Calculated properties

WMoB<sub>4</sub> (No. 166)
functional: PET-OMAD-S (machine-learned potential)
lowest ω<sub>opt</sub>(Γ) (< 0 if imaginary): 103.3 cm^-1

Pb<sub>3</sub>Cr<sub>2</sub>Ge<sub>4</sub>O<sub>14</sub> (No. 1)
functional: DFT-r2SCAN
net spin moment: 0.3 μB per atom

dyscrasite (Ag<sub>3</sub>Sb) (No. 25)
functional: PET-OMat-S (machine-learned potential)
polycrystalline shear modulus in the Voigt-Reuss-Hill approximation: 16.15 GPa
Hill Young's modulus E<sub>H</sub>: 44.89 GPa
Poisson's ratio ν<sub>H</sub> in the Hill approximation: 0.390
longitudinal sound speed in the polycrystalline material: 3.123 km/s
aggregate shear-wave velocity V<sub>S</sub>: 1.329 km/s
θ<sub>D</sub>^el: 164.2 K

Ca<sub>2</sub>AgAuP<sub>2</sub> (No. 187)
functional: DFT-PBE
formation energy from the elements: -0.8 eV/atom

DyFe6Sn6 (Cmcm, orthorhombic)
functional: DFT-PBE
atomic volume: 18 Å³/atom
experiment: DyFe6Sn6 (Cmmm): volume 17.04 Å³/atom (diffraction)

Mo<sub>2</sub>BC (No. 119)
functional: DFT-PBEsol
theoretical E<sub>gap</sub>: 0.0 eV
experiment: Mo2BC (Cmcm): band gap 0 eV (a metal, no gap)

RuTiSn (P63mc), on the lattice of CuTiSn
functional: DFT-PBEsol
electronic density of states near the Fermi level (within about 0.2 eV): 0.841 states/eV per atom

alpha-NaS (No. 189), at p = 0.5 GPa
functional: GLLB-SC
theoretical lowest direct bandgap: 2.905 eV

CrNbTe4, sheet
functional: DFT-HSE06
maximum spin magnetic moment on a single atom: 3.256 Bohr magnetons

HgB<sub>2</sub>TiO<sub>6</sub> (No. 148), +1.5% biaxial strain parallel to (0001)
functional: DFT-PBEsol
out-of-plane strain ε<sub>⊥</sub> for the (0001) orientation: -1.980 %

hcp Ag, -3% biaxial strain parallel to (0001)
functional: PET-OMat-S (machine-learned potential)
lowest ω<sub>opt</sub>(Γ) (< 0 if imaginary): 56.17 cm^-1

SnTe2, sheet
functional: DFT-PBE
electron work function: 5.1 eV

Al3As2Sb (Cm), on the lattice of Ga3As2Sb
functional: DFT-PBE
nearest-neighbor distance averaged over all atoms: 2.520 Å
mean Al-site bond distance (CN = 4): 2.561 Å

NiFe (R-3m)
functional: MEAM (force field)
structural energy difference relative to the P-6m2 form: 1.41 meV/atom

MgCdSn<sub>2</sub>O<sub>6</sub> (No. 8)
functional: DFT-PBE
length of lattice vector a: 11.82 Å
cell parameter along the b axis: 3.271 Å
cell length c: 7.412 Å
mass density: 5.713 g/cc
nearest-neighbor distance averaged over all atoms: 2.054 Å
conventional unit cell angle β: 107.5 degrees

Rb<sub>2</sub>PbClF<sub>6</sub> (No. 225)
functional: PET-MAD-S 1.6 (machine-learned potential)
formation energy from the elements: -2.1 eV/atom